Computed values

PdPtSi<sub>2</sub> in Pmc2<sub>1</sub>, No. 26, keeping the PdNiSi<sub>2</sub> lattice
functional: DFT-PBE
computed bandgap: 0.00 eV

high cristobalite (SiO<sub>2</sub>)
functional: DFT-r2SCAN
computed E<sub>g</sub> (direct): 6.027 eV
experiment: SiO2 (P42/mnm): optical gap 8.75 eV (single crystal, 290 K, optical absorption threshold)